Q: What does RPBE give for the (110) facet of zinc-blende Si0.5Ge0.5 (7.9 Å layer with hydrogen surface passivation)?
A: The ionization potential (IP) is 4.6 eV.

Task: estimate the PBE result for the (11-20) facet of ordered In0.6Ga0.4P0.2As0.8 [R3m] (8.4 Å thick).
Answer: ionization potential (IP) 5.0 eV

Q: What does HSE06@PBE give for an ultrathin sheet of rhombohedral MoS2 (4 layers thick) (remark: doubtful)?
A: The ionization potential (IP) is 5.2 eV.
Measurements on MoS2 (2H monolayer, P63/mmc) find an ionisation energy of 6.02 eV (monolayer, UPS).

Task: estimate the r²SCAN result for the (110) facet of ordered Mg0.2Zn0.8O [I4/mmm] (6.4 Å thick).
Answer: ionization potential (IP) 5.1 eV

Task: estimate the HSE06@PBE result for an ultrathin sheet of As2O3 [Fdd2] (3 layers thick).
Answer: ionization potential (IP) 6.7 eV

Q: What does SCAN give for the (001) facet of B-Ta2O5 (13.4 Å thick)?
A: The ionization potential (IP) is 8.8 eV.

Task: estimate the rev-vdW-DF2 result for a sheet of alpha-GeSe [Pnma] (3 layers).
Answer: ionization potential (IP) 4.7 eV
In the lab, GeSe (orthorhombic layered, Pnma) shows an ionisation energy of 5.48 eV (XPS).

Q: What does LDA give for the (0001) facet of corundum-type Ga2O3 (6.8 Å thick)?
A: The ionization potential (IP) is 7.5 eV.

Task: estimate the PBE result for an ultrathin sheet of WSeTe [P63mc] (2 layers thick) (remark: doubtful).
Answer: ionization potential (IP) 4.0 eV

Task: estimate the LDA result for an ultrathin sheet of ordered Sn0.5Ge0.5Se2 [C2/m] (2 layers thick).
Answer: ionization potential (IP) 5.9 eV

Task: estimate the PBEsol result for the (110) surface of Pb3S2Se [I4/mmm] (12.2 Å film).
Answer: ionization potential (IP) 4.5 eV

Task: estimate the PBE result for the (11-20) surface of wurtzite ZnS [P63mc] (3.8 Å film).
Answer: ionization potential (IP) 6.3 eV
Experiment gives ZnS (phase not stated) an ionisation energy of 7.5 eV.

Task: estimate the rev-vdW-DF2 result for an ultrathin sheet of gamma-InSe (2 layers thick).
Answer: ionization potential (IP) 5.8 eV

Q: What does revPBE give for the (001) facet of m-ZrO2 (7.8 Å thick)?
A: The ionization potential (IP) is 7.0 eV.

Task: estimate the rev-vdW-DF2 result for an ultrathin sheet of ordered Sn0.25Ge0.75S0.375Se0.625 [Pm] (2 layers thick) (remark: doubtful: the reference from which the result counts may be unsound).
Answer: ionization potential (IP) 4.9 eV

Q: What does PBE+D3(BJ) give for the (110) facet of cubic InN (10.7 Å thick)?
A: The ionization potential (IP) is 5.2 eV.

Q: What does HSE06@PBE give for the (110) facet of thortveitite-type Mg2As2O7 (10.2 Å thick)?
A: The ionization potential (IP) is 9.1 eV.

Q: What does r²SCAN give for the (100) facet of ordered Sn0.5Si0.5O2 [C2] (9.9 Å thick)?
A: The ionization potential (IP) is 7.1 eV.

Q: What does LDA give for a sheet of GaSe?
A: The ionization potential (IP) is 5.4 eV.

Task: estimate the r²SCAN result for the (111) facet of antifluorite Na2S (7.5 Å thick).
Answer: ionization potential (IP) 4.2 eV

Task: estimate the PBEsol result for an ultrathin sheet of CdMnBr2Cl2.
Answer: ionization potential (IP) 6.2 eV

Q: What does PBE give for the (110) surface of orthorhombic tridymite (SiO2) [C2221] (4.4 Å film)?
A: The ionization potential (IP) is 8.3 eV.
When SiO2 (amorphous) is measured, the ionisation energy is 9.4 eV.

Q: What does PBE+D4 give for the (11-20) facet of ordered Cd0.5Zn0.5Se0.5Te0.5 [R3m] (12.7 Å thick)?
A: The ionization potential (IP) is 5.1 eV.

Q: What does PBEsol give for the (001) facet of rutile-type CaBr2 [P42/mnm] (8.8 Å thick)?
A: The ionization potential (IP) is 6.3 eV.

Task: estimate the PBE result for the (0001) facet of Te [P3121] (6.0 Å thick).
Answer: ionization potential (IP) 5.8 eV
In experiments on Te (P3121), the ionisation energy is 4.9 eV (photoemission threshold).

Q: What does LDA give for the (10-10) facet of wurtzite MgO (11.4 Å thick)?
A: The ionization potential (IP) is 5.8 eV.
As measured, MgO (Fm-3m) has an ionisation energy of 6.7 eV (MIES).

Q: What does PBEsol give for the (11-20) surface of TiSi3C4 [P3m1] (6.3 Å film)?
A: The ionization potential (IP) is 5.0 eV.

Task: estimate the PW91 result for the (10-10) facet of AlN (aluminum nitride) (13.5 Å thick).
Answer: ionization potential (IP) 5.7 eV
Measurements on AlN (P63mc) find an ionisation energy of 9.5 eV (air-exposed epitaxial film, unchanged after sputter and anneal, synchrotron ARUPS).

Q: What does AM05 give for a thin film exposing the (110) face of AlAs (aluminum arsenide) (~10 Å thick, outermost As replaced by P)?
A: The ionization potential (IP) is 5.4 eV.

Q: What does PBE give for the (0001) facet of alpha-Rh2O3 (9.3 Å thick)?
A: The ionization potential (IP) is 5.0 eV.

Q: What does HSE06@PBE give for an ultrathin sheet of Bi3SbTe6 [Cm] (1-layer slab)?
A: The ionization potential (IP) is 5.5 eV.

Q: What does HSE06@PBE give for a neutral Te vacancy defect (next to 3 Bi) in a sheet of GeBiSbTe4 (28-atom host supercell) (remark: doubtful)?
A: The ionization potential (IP) is 4.9 eV.